First-principles data

DFT (LDA) predicts that V_Sn^0 (next to 6 Se) in Cd2 S1 Se3 Sn2 [R3m] (32-atom host supercell) has a mean outward shift of the defect site's first shell of neighbours of -0.019 Å and a largest shift of a host atom of 0.181 Å. PET-OMat-S (machine-learned potential) predicts that As1 Ni2 P1 [P-6m2] has a bulk modulus of 150 GPa. MACE-MPA-0 (machine-learned potential) predicts that L12 Ti3Al [Pm-3m] has a volume of 16.6 Å³/atom. Experiment gives Ti3Al (P63/mmc) a volume of 16.72 Å³/atom (300 K, diffraction). DFT-PBE predicts that Tl2InGaSe4 [I-42m] has a hole mass (harmonic mean over directions) of 0.621 m_e and an energy of mixing from TlInSe2 and TlGaSe2 in the I4/mcm structure of 0.618 meV/atom. rVV10 predicts that O3 Pb1 Se1 [P2_1/m] has a mean electron effective mass of 0.48 m_e. PBE+D4 predicts that Bi1 Sb5 Se1 Te5 [P3m1] has an energy of mixing from Bi6Te5Se and Sb6Te5Se in the P3m1 structure of 13.56 meV/atom. PET-OMAD-S (machine-learned potential) gives a (110)-oriented surface of Au2 K1 Na1 [P4/mmm] (slab thickness = 5.3 Å) a surface energy of 0.22 J/m2. DFT-PBE gives Al substituting for Ge in GeSi7 [P-43m] (1 in 8) a lattice constant a of 5.512 Å, a mean distance from the doped site to its 4 nearest neighbours of 2.432 Å and a change in volume per atom of 0.192 %. PET-MAD-S 1.6 (machine-learned potential) predicts that a (001)-oriented surface of Ag1 Ti2 [I4/mmm] (slab thickness = 17.9 Å) has a surface energy of 3.10 J/m2. rev-vdW-DF2 predicts that a freestanding sheet of Se4 Sn1 V1 [P2/m] (2 monolayers) has a net magnetic moment of 0.05 μB/atom. MACE-MPA-0 (machine-learned potential) gives a neutral N interstitial in beta-Ge3N4 [P63/m] (28-atom cell, Ge-rich) a formation energy of 4.09 eV. r2SCAN+D4 predicts that a sheet of In3Ga5Se8 (remark: doubtful) has an electron affinity of 3.94 eV. SCAN predicts that C2 Si1 Ta1 [P3m1] has a density of states within about 0.4 eV of the Fermi level of 0.387 states/eV per atom. DFT (LDA) gives a freestanding sheet of Ta1 Te4 W1 a density of states within about 0.4 eV of the Fermi level of 0.596 states/eV per atom. DFT (LDA) predicts that Se_S in marcasite FeS2 [Pnnm] (sublattice concentration 1/16) has a lattice constant a of 4.373 Å, a lattice constant b of 5.333 Å, a lattice constant c of 3.339 Å, a mean distance from the doped site to its 4 nearest neighbours of 2.275 Å and a change in volume per atom of 1.387 %. PBE+rVV10L gives a (11-20)-oriented surface of Co1 Cu1 [R-3m] (slab thickness = 7.5 Å) a theoretical band gap of 0.00 eV.